According to HSE06@PBE, Ca4PdO6 (R-3c) has a calculated bandgap of 3.49 eV.

At the PBE level, MgTiO3 (R3c) (on the lattice of MgSiO3) shows a calculated bandgap of 3.67 eV. Experimentally, unstrained MgTiO3 (R-3) has a band gap of 3.7 eV (298 K).

According to optB88-vdW, TiZrBa2O6 (P4/mmm) (-2.25% biaxial strain parallel to (001)) has a calculated bandgap of 2.24 eV. Measurements on unstrained TiZrBa2O6 (alloy, Pm-3m) find a band gap of 3.3 eV (diffuse reflectance).

At the PBE level, δ-SnAu (P63/mmc) (+3% biaxial strain parallel to (10-10)) shows a calculated bandgap of 0.00 eV. Experiment gives unstrained SnAu (B8_1, P63/mmc) a band gap of 0 eV (a metal, no gap).

At the LDA level, Rb4NCl (C2/m) (-3.6% biaxial strain parallel to (001)) (remark: doubtful: it relaxed to a cell whose proportions differ from the given one's by over 8%) shows a calculated bandgap of 0.00 eV.

At the GW (G0W0@PBE) level, Ga5PAs4 (I-4) shows a calculated bandgap of 1.20 eV. When Ga5PAs4 (alloy, F-43m) is measured, the band gap is 1.62 eV (300 K).

At the WC level, KLaTi2O6 (P4/mmm) shows a calculated bandgap of 1.91 eV.

At the r2SCAN+D3(BJ)-ATM level, wurtzite gallium nitride ((0001) in-plane biaxial strain of +1.5%, no out-of-plane cell relaxation) shows a calculated bandgap of 2.18 eV. Experiment gives unstrained GaN (P63mc) a band gap of 3.39 eV (bulk).

According to r2SCAN+rVV10, Pt2FeMn (I-4m2) (uniaxially strained by -1% along [001]) has a calculated bandgap of 0.00 eV.

According to PBE+D3(BJ), BiSbSe3 (Cm) (under an applied pressure of 6 GPa) has a calculated bandgap of 0.00 eV.

At the PBE0@PBE level, wurtzite magnesium sulfide (+0.8% biaxial strain parallel to (0001)) shows a calculated bandgap of 5.09 eV.

At the r²SCAN level, Zr2PbCaO6 (Pmm2) shows a calculated bandgap of 3.79 eV.

At the r²SCAN level, Ge2SbInTe5 (P3m1) (-2.4% biaxial strain parallel to (0001)) shows a calculated bandgap of 0.00 eV.

At the WC level, HfCSe4 (C2/m) shows a calculated bandgap of 0.00 eV.

According to LDA (VWN), CoMo3 (P4/mmm) (at the lattice parameters of Fe3Co) has a calculated bandgap of 0.00 eV.

At the HSE06@PBE level, β-indium monoselenide shows a calculated bandgap of 0.98 eV. When it is measured, the band gap is 1.28 eV.